Simulation summary

Formula; Space group; System; Functional; V/N [Å^3/atom]; measured
orthorhombic tungsten digermanide (WGe2); Fddd; -; HSE06 hybrid DFT; 15.0; -
Mg3TiRh4; P4/mmm; -; r2SCAN meta-GGA; 14.6; -
C40 niobium disilicide; -; -; MS-PBEl; 14.5; volume = 14.60 Å³/atom (diffraction)
Ca3S2Se; Immm; -; DFT-LDA; 22.4; -
tetragonal Al1 Ga6 In1 N8; P-42m; -; r²SCAN+SOC; 11.7; -
monoclinic magnesium selenide (MgSe); P21/m; 1.5 GPa; HISS+SOC; 23.0; -
PdNi2Ga; P4/mmm; -; HSEsol; 12.4; -
orthorhombic Cu1 Ir1 Sc1; Cmcm; -; HSE06 hybrid DFT; 16.1; -